Computed values

r²SCAN gives Li2NiO2 [Immm] a volume of 9.2 Å³ per atom. In the lab, Li2NiO2 (Immm) shows a volume of 9.39 Å³/atom (diffraction).
rev-vdW-DF2 gives trigonal SnSi4C3Ge2 [P3m1] a calculated band gap of 0.00 eV.
PBE+U predicts that tetragonal mercury zinc chromium oxide (HgZnCrO4) [P4322] has a largest spin moment on one atom of 2.250 μB.
revPBE+D3(BJ) gives tetragonal AuSbS2 [P4mm] a lowest optical phonon at the zone centre (negative if imaginary) of 62.40 cm⁻¹.
DFT-LDA gives trigonal W2SSe3 [P3m1] a mean electron mass of 0.44 electron masses.
r²SCAN gives orthorhombic tin strontium hafnium oxide (SnSrHf2O6) [Amm2] a calculated smallest direct gap of 3.826 eV.
GGA-PBE predicts that orthorhombic intermetallic HfVRe [Imma] (+1.5% shear strain between [001] and [100]) has a density of states within about 0.2 eV of the Fermi level of 0.499 states/eV per atom.
GGA-PBE predicts that rhombohedral lithium calcium manganese oxide (Li2CaMn3O8) [R-3m] has a lowest optical phonon at the zone centre (negative if imaginary) of 98.66 cm⁻¹.